DFT results

A neutral aluminum-on-sodium antisite ($\mathrm{Al_{Na}}$) in NaAlP$_{2}$S$_{6}$ in #43 (40 atoms per supercell) was studied in HSE06, where its calculated gap between filled and empty levels equals 1.783 eV.

Substitutional iridium on the rhodium site ($\mathrm{Ir_{Rh}}$) (next to 1 P) in ordered RhNiAs$_{0.5}$P$_{0.5}$ in #99 (1 of 8 replaced) was studied in SCAN (remark: doubtful: it includes the strain energy of another functional's geometry), where its substitution energy equals 1.04 eV.

Al4GaInP2Sb4 in Cm, monoclinic was studied in MS-PBEl, where its hole mass (harmonic mean over directions) equals 0.191 m_e and its energy of mixing from GaAl2PSb2 and InAl2PSb2 in the Imm2 structure equals 0.779 meV/atom.

Within LDA, substitutional arsenic on the sulfur site ($\mathrm{As_{S}}$) (site 2 of 3) in ordered CdS$_{0.75}$Te$_{0.25}$ in #160 (1 of 12 replaced) (remark: doubtful: the moment doesn't fit the electron count, so bands are partly filled on this k-mesh) is found to have a net spin moment of the cell of 0.560 μB and a largest spin moment on one atom of 0.057 μB.

Within PET-OMat-S (machine-learned potential), a neutral As vacancy (next to 3 Ga and 1 In) in InGaAsSb in P1 (32-atom cell, from the pure elements) (remark: doubtful: a label or description may not fit the structure that was computed) is found to have a formation energy of 2.17 eV.

Within r2SCAN, a (001) film of YAgS2 (about 12 Å thick (on the ordered crystal's own axes), with Te for the outermost S) is found to have an electron affinity of 3.86 eV.

Within BEEF-vdW, a (100)-oriented surface of TaMnPt$_{2}$ intermetallic in #139 (3.9 Å thick) is found to have a magnetic moment of 0.99 μB/atom.

TaMo6 in I4/mmm was studied in r2SCAN+SOC, where its density of states within about 0.2 eV of the Fermi level equals 0.442 states/eV per atom.

Within PBEsol, AgAuIn$_{4}$ intermetallic in #97 is found to have a calculated band gap of 0.00 eV.

SrYCuSTe$_{2}$ in #63 was studied in HSE06, where its calculated band gap equals 1.34 eV.

Within PBEsol, substitutional fluorine on the oxygen site ($\mathrm{F_{O}}$) (site 5 of 12) in RbHSeO$_{4}$ in #1 (4.17% F substitution) is found to have a calculated widest gap near the Fermi level of 2.725 eV and a calculated gap between filled and empty levels of 0.685 eV.

Substitutional germanium on the bismuth site ($\mathrm{Ge_{Bi}}$) (site 2 of 2) in strontium bismuth oxide Sr$_{2}$Bi$_{2}$O$_{5}$ in #11 (1 of 8 replaced) was studied in PBE0, where its calculated widest gap near the Fermi level equals 2.464 eV, its calculated gap between filled and empty levels equals 2.464 eV, its net spin moment of the cell equals 1 μB and its largest spin moment on one atom equals 0.121 μB.

InGa$_{4}$AlP$_{4}$Sb$_{2}$ in #8 was studied in evGW0@r2SCAN, where its calculated band gap equals 0.82 eV.

A (001)-oriented surface of Sr$_{4}$IrPd intermetallic in #15 (6.4 Å thick) was studied in MS-B86bl, where its work function equals 2.37 eV.

Within HSE06, substitutional lead on the palladium site ($\mathrm{Pb_{Pd}}$) (site 3 of 3) in HfPd$_{3}$Te$_{7}$Se in #156 (1 of 9 replaced) (remark: doubtful: it includes the strain energy of another functional's geometry) is found to have a substitution energy of 1.01 eV.

Within SevenNet-l3i5 (machine-learned potential), substitutional nickel on the rhodium site ($\mathrm{Ni_{Rh}}$) in rhodium silicide RhSi$_{2}$ in #12 (1 of 12 replaced) is found to have a substitution energy of 0.68 eV.

V$_{2}$Pt intermetallic in #69 was studied in LDA (remark: doubtful: it includes the strain energy of another functional's geometry), where its formation energy equals -0.33 eV/atom.

NiGeP$_{3}$(010) surface in #9 (10.6 Å thick) was studied in r2SCAN, where its work function equals 4.62 eV.

Within r2SCAN, Sr$_{3}$Ga$_{4}$ intermetallic in #71 is found to have a volume of 28.8 Å³/atom.

2H-CuAlO$_{2}$ in #194 was studied in HSE06, where its calculated widest gap near the Fermi level equals 3.500 eV and its calculated gap between filled and empty levels equals 3.500 eV.

Within r2SCAN, a (001)-oriented surface of RhCo intermetallic in #12 (17.3 Å thick) is found to have a density of states within about 0.2 eV of the Fermi level of 0.999 states/eV per atom, a spin polarisation near the Fermi level of -46.77 % and a largest spin moment on one atom of 2.162 μB.

Neutral interstitial oxygen ($\mathrm{O_{i}}$) in zirconium nitride Zr$_{5}$N$_{2}$ in #2 (28 atoms per supercell) was studied in r2SCAN-L, where its density of states within about 0.4 eV of the Fermi level equals 0.647 states/eV per atom.

A sheet of Hf3VSe6Te2 in Pm (2 layers) was studied in r2SCAN, where its magnetic moment equals 0.11 μB/atom.

Substitutional gallium on the aluminum site ($\mathrm{Ga_{Al}}$) in Sc$_{3}$Pt$_{2}$Al intermetallic in #12 (1 of 6 replaced) was studied in r2SCAN+SOC (remark: doubtful: it includes the strain energy of another functional's geometry), where its substitution energy equals -0.23 eV.

The (110) surface of SrReF6 in Fm-3m (9.2 Å film) was studied in r2SCAN+rVV10, where its magnetic moment equals 0.38 μB/atom.

Within PBEsol, Ni$_{2}$AuAgSn$_{4}$ intermetallic in #12 is found to have an elastic Debye temperature of 252.5 K.

Within PET-MAD-S 1.6 (machine-learned potential), a (100)-oriented surface of francium potassium niobium oxide FrK$_{2}$NbO$_{4}$ in #121 (9.7 Å thick) is found to have a surface energy of 0.40 J/m2.

HgZn$_{2}$SSe$_{2}$(100) surface in #119 (8.0 Å thick) was studied in AM05, where its calculated smallest direct gap equals 1.355 eV.

Within r2SCAN, PbSeO4 in P21/c is found to have a calculated widest gap near the Fermi level of 4.063 eV and a calculated gap between filled and empty levels of 4.063 eV. As measured, it has a band gap of 4.3 eV (powder, diffuse reflectance).

A (110) film of LiCl (about 12 Å thick) was studied in N12-SX, where its calculated smallest direct gap equals 5.214 eV.

Within optPBE-vdW, the (010) surface of Ca3PdNi in P21/m (4.2 Å film) (remark: doubtful: it includes the strain energy of another functional's geometry) is found to have a surface energy of 0.70 J/m2.

Within HSE06, a neutral Mo vacancy in Be12Mo in I4/mmm (52-atom cell, Mo-rich) (remark: doubtful: it includes the strain energy of another functional's geometry) is found to have a formation energy of 3.57 eV.